SrCaIr2Fe2Si4 (space group C222), on the lattice of SrCaIr2Fe2Ge4 by r2SCAN+rVV10 => density of states within about 0.2 eV of the Fermi energy 0.616 states/eV per atom
L21 TiPd₂Sn by WC => density of states within about 0.2 eV of the Fermi energy 0.610 states/eV per atom, average electron speed at the Fermi level 3.435 10⁵ m/s
Ru3Al5 (space group Amm2) by r²SCAN => density of states within about 0.2 eV of the Fermi energy 0.680 states/eV per atom
strontium calcium zinc silicide SrCaZn₂Si₂ (space group P3̄m1) by PBEsol => density of states within about 0.2 eV of the Fermi energy 0.245 states/eV per atom, Hill shear modulus 43.95 GPa, E_VRH 104.9 GPa, second-order elastic constant C11 150.1 GPa, second-order elastic constant C12 26.54 GPa, second-order elastic constant C13 33.16 GPa
BaLiSn intermetallic (space group P6₃/mmc) by MS-PBEl => density of states within about 0.2 eV of the Fermi energy 1.045 states/eV per atom
CoPt₃Al₄ intermetallic (space group R3), under 6 GPa by PBEsol => density of states within about 0.2 eV of the Fermi energy 0.588 states/eV per atom
TiSnSe₂Te₂ (space group C2/m) by PBEsol => density of states within about 0.2 eV of the Fermi energy 0.453 states/eV per atom, Hill shear modulus 13.89 GPa, E_VRH 36.72 GPa, polycrystalline Poisson's ratio ν (Hill average) 0.322, polycrystalline longitudinal sound velocity 2.969 km s⁻¹, polycrystalline shear wave velocity 1.522 km s⁻¹
Sr₄Zn intermetallic (space group I4/m) by HSEsol => density of states within about 0.2 eV of the Fermi energy 1.030 states/eV per atom
barium scandium ruthenium oxide Ba₂ScRuO₆ (space group Fm3̄m) by vdW-DF-cx+U (remark: not the ground state) => density of states within about 0.2 eV of the Fermi energy 0.308 states/eV per atom, near-E_F spin polarization 41.32 %, largest local spin magnetic moment μ_spin 1.675 μB; vs observed: ordered moment 2.04 μB (for Ru, 3 K, neutron powder diffraction)
TiV₂SiC₄ (space group P3m1) by PBEsol => density of states within about 0.2 eV of the Fermi energy 0.389 states/eV per atom, Hill shear modulus 68.40 GPa, E_VRH 184.4 GPa, second-order elastic constant C11 314.8 GPa, second-order elastic constant C12 145.9 GPa, second-order elastic constant C13 147.0 GPa
dicobalt nitride (space group Pnnm), [001]–[100] shear strain: +1.8% by LDA => density of states within about 0.2 eV of the Fermi energy 0.856 states/eV per atom, strain energy E_s 1.042 meV atom⁻¹, shear stress 2.152 GPa
Ga2NP (space group R3m), -1% uniaxial strain along [1-100] by optB88-vdW => density of states within about 0.2 eV of the Fermi energy 0.079 states/eV per atom